Crystal & Space group & Case & experiment & Method & Theoretical band gap [eV] \\
\hline
MgNiPCl & I-4m2 & - & - & PBE & 0.00 \\
Ni3 O6 Te1 & R3, #146 & -3% equibiaxial strain in (0001), other strain components zero & unstrained Ni3 O6 Te1 (R3): band gap 2.6 eV (single crystal, optical transmittance) & PBEsol & 0.28 \\